Calculated properties

FePSe (P21/c), -0.75% uniaxial strain along [001]
functional: hybrid DFT (HSE06)
a-axis lattice constant: 5.648 angstrom
lattice parameter b: 5.685 angstrom
unit-cell parameter c: 5.679 angstrom
mass density: 6.535 g/cm^3
mean NN distance: 2.267 angstrom
shortest center-to-vertex distance in the P coordination polyhedron: 2.276 angstrom
observed: unstrained FePSe (arsenopyrite type, P21/c): density 6.2 g/cm³ (298 K, X-ray density)

InGa₃S₄ (R3m, #160), at a pressure of 8 GPa
functional: r2SCAN+D3(BJ)
a-axis lattice constant: 3.524 angstrom
unit-cell parameter c: 43.87 angstrom
mass density: 4.776 g/cm^3
mean NN distance: 2.327 angstrom
shortest center-to-vertex distance in the Ga coordination polyhedron: 2.290 angstrom
longest Ga–neighbour distance in the first coordination sphere: 2.539 angstrom

MnFe₃PtNi₃ (Imm2, #44), (001)-plane biaxial strain: -1%
functional: DFT (r2SCAN)
a-axis lattice constant: 3.672 angstrom
lattice parameter b: 3.689 angstrom
unit-cell parameter c: 14.29 angstrom
mass density: 10.19 g/cm^3
mean NN distance: 2.528 angstrom
shortest center-to-vertex distance in the Fe coordination polyhedron: 2.499 angstrom

Ag₂Ga₂STe₃ (P1, #1), P1 chemical order, 67% hetero-pairs
functional: DFT (r2SCAN)
a-axis lattice constant: 6.278 angstrom
lattice parameter b: 6.142 angstrom
unit-cell parameter c: 7.365 angstrom
mass density: 5.688 g/cm^3
mean NN distance: 2.496 angstrom

Sn₂Ge₃Se₂Te₃ (Imm2, #44), +3% strain applied along the [001] axis
functional: DFT (r2SCAN)
a-axis lattice constant: 4.114 angstrom
lattice parameter b: 6.050 angstrom
unit-cell parameter c: 23.14 angstrom
mass density: 5.745 g/cm^3
mean NN distance: 2.782 angstrom
shortest center-to-vertex distance in the Ge coordination polyhedron: 2.632 angstrom

Mn2FeCoC4 (I-4)
functional: DFT (PBEsol)
a-axis lattice constant: 4.232 angstrom
unit-cell parameter c: 8.461 angstrom
mass density: 5.975 g/cm^3
mean NN distance: 1.825 angstrom
shortest center-to-vertex distance in the Fe coordination polyhedron: 1.818 angstrom
longest Fe–neighbour distance in the first coordination sphere: 1.818 angstrom

Hf₂Ir₂Co₂InGa (P4̄m2, #115), P4̄m2 chemical order, 100% hetero-pairs
functional: DFT (PBEsol)
a-axis lattice constant: 4.401 angstrom
unit-cell parameter c: 6.259 angstrom
mass density: 14.30 g/cm^3
mean NN distance: 2.682 angstrom

Sr₄Hf₃O₁₀ (I4/mmm, #139)
functional: DFT (r2SCAN)
a-axis lattice constant: 4.099 angstrom
unit-cell parameter c: 29.10 angstrom
mass density: 7.104 g/cm^3
mean NN distance: 2.192 angstrom

NbWMn₄ (P3̄m1, #164), (0001)-plane biaxial strain: +2%
functional: DFT (r2SCAN)
a-axis lattice constant: 4.822 angstrom
unit-cell parameter c: 7.625 angstrom
mass density: 10.74 g/cm^3
mean NN distance: 2.472 angstrom
shortest center-to-vertex distance in the W coordination polyhedron: 2.689 angstrom
longest W–neighbour distance in the first coordination sphere: 2.927 angstrom

Cu₂ZnTiS₂Se₂ (Fmm2, #42)
functional: DFT (r2SCAN)
a-axis lattice constant: 7.745 angstrom
lattice parameter b: 7.769 angstrom
unit-cell parameter c: 10.80 angstrom
mass density: 4.727 g/cm^3
mean NN distance: 2.320 angstrom

C₆H₁₆O₄P₂ (P1̄, #2)
functional: HSE06+D3
a-axis lattice constant: 4.937 angstrom
lattice parameter b: 6.239 angstrom
unit-cell parameter c: 8.820 angstrom
mass density: 1.449 g/cm^3
mean NN distance: 1.117 angstrom
shortest center-to-vertex distance in the C coordination polyhedron: 1.092 angstrom
observed: a = 5.109, b = 6.242, c = 8.88 Å (single crystal, 294.2 K, single-crystal X-ray diffraction, on the paper's own axes)

In₅GaP₄Sb₂ (Pmm2, #25), (010)-plane biaxial strain: -0.8%
functional: DFT (r2SCAN)
a-axis lattice constant: 4.296 angstrom
lattice parameter b: 4.241 angstrom
unit-cell parameter c: 17.99 angstrom
mass density: 5.122 g/cm^3
mean NN distance: 2.584 angstrom
shortest center-to-vertex distance in the P coordination polyhedron: 2.442 angstrom